First-principles data

Q: What does vdW-DF-C09 give for fluorite cadmium difluoride (-4.5% uniaxial strain along [110], other dimensions held)?
A: The total energy per atom referenced to zero strain is 12.15 meV atom⁻¹ and the longitudinal stress in uniaxial tension (+) or compression (−) is -6.977 GPa.

Q: What does MACE-MPA-0 (machine-learned potential) give for HfSnO₄ (I4₁md) (remark: without LO-TO splitting)?
A: The highest optical phonon frequency at Γ is 746 cm^-1.

Experiment gives Ni (Fm-3m) a volume of 10.94 Å³/atom (diffraction).
Q: What does DFT (PBEsol) give for gamma-nickel?
A: The mean atomic volume is 10 Å^3/atom.

Q: What does PET-OMAD-S (machine-learned potential) give for InGa2B2P5 (I-4m2) (-1% biaxial strain in the (001) plane)?
A: The total energy per atom referenced to zero strain is 1.942 meV atom⁻¹ and the average of the two in-plane principal stresses (tension taken as positive) is -1.835 GPa.

Task: estimate the rev-vdW-DF2 result for WReTe₄ (P6̄m2).
Answer: mean atomic volume 26 Å^3/atom

Task: estimate the DFT (PBE) result for PbTiS₃ (Amm2).
Answer: heat of formation -0.8 eV per atom

Q: What does DFT (PBE) give for Y₃CrC₇ (Cmcm)?
A: The magnetic moment is 0.0 μB/atom.

Q: What does DFT (PBEsol) give for a free-standing 2D crystal of chromium ditelluride (remark: not the ground state)?
A: The magnetic moment is 0.8 μB/atom.

Task: estimate the DFT (PBE) result for LaIn₂Sn (P4/mmm).
Answer: C33 77.18 GPa, C44 28.49 GPa, Poisson's ratio (Voigt–Reuss–Hill average) 0.287, longitudinal sound velocity v_l (polycrystalline) 3.431 km/s, transverse elastic wave velocity in the polycrystal 1.877 km/s and θ_D^el 206.0 K

Q: What does GLLB-SC give for a free-standing 2D crystal of indium(II) selenide (-2% biaxial strain in its plane)?
A: The calculated smallest direct gap is 3.013 eV.

Q: What does DFT (PBE) give for hcp Cu (P63/mmc) (-1.6% biaxial strain in the (0001) plane)?
A: The density of states N(E) averaged over approximately E_F ± 0.2 eV is 0.336 states/eV per atom, the mean carrier speed at the Fermi energy is 9.916 10⁵ m/s, the total energy per atom referenced to zero strain is 5.796 meV atom⁻¹ and the average of the two in-plane principal stresses (tension taken as positive) is -4.779 GPa.

Q: What does PET-OMat-S (machine-learned potential) give for Ru₃HgC (Pm3̄m) (-3% uniaxial strain along [110], other dimensions held)?
A: The total energy per atom referenced to zero strain is 15.81 meV atom⁻¹ and the longitudinal stress in uniaxial tension (+) or compression (−) is -12.80 GPa.

Task: estimate the DFT (PBE) result for NbAlCoNi (Pmmm).
Answer: density of states N(E) averaged over approximately E_F ± 0.2 eV 0.820 states/eV per atom and mean carrier speed at the Fermi energy 3.274 10⁵ m/s

Task: estimate the DFT (PBEsol) result for In₂GaN₃ (I4/mmm) (on the lattice of Sc2GaN3).
Answer: electron band mass 0.26 m_0

Task: estimate the PBE0@PBE result for ordered In₀.₂₅Ga₀.₇₅Se₀.₇₅S₀.₂₅ (P3m1) (+0.75% biaxial strain in the (0001) plane).
Answer: calculated smallest direct gap 1.875 eV

Task: estimate the DFT (PBEsol) result for BiNi (P6₃/mmc) (on the lattice of BiPd).
Answer: average nearest-neighbor distance ⟨d_NN⟩ 2.828 angstrom and Ni-site bond length averaged over the 8 nearest neighbours 2.830 angstrom